Simulation summary

| crystal | space group | functional | energy of formation [eV/atom] | experimental value |
|---|---|---|---|---|
| tetragonal ErFe4Al8 | No. 139 | r2SCAN meta-GGA | -0.4 | - |
| triclinic TaBr4Cl | No. 2 | r2SCAN meta-GGA | -1.2 | - |
| rhombohedral BaTh3As4 | No. 166 | r²SCAN+rVV10 | -1.6 | - |
| orthorhombic BaFeF4 | No. 36 | HSEsol | -3.3 | - |
| rock-salt LaS | Fm-3m | r2SCAN meta-GGA | -2.4 | formation enthalpy -455 kJ/mol (298 K, thermochemical tables) |
| orthorhombic GdTaB4 | No. 55 | r2SCAN meta-GGA | -0.7 | - |
| tetragonal ZrVN | No. 129 | r2SCAN meta-GGA | -1.4 | - |
| monoclinic Ti4NbN4 | No. 12 | r2SCAN meta-GGA | -1.6 | - |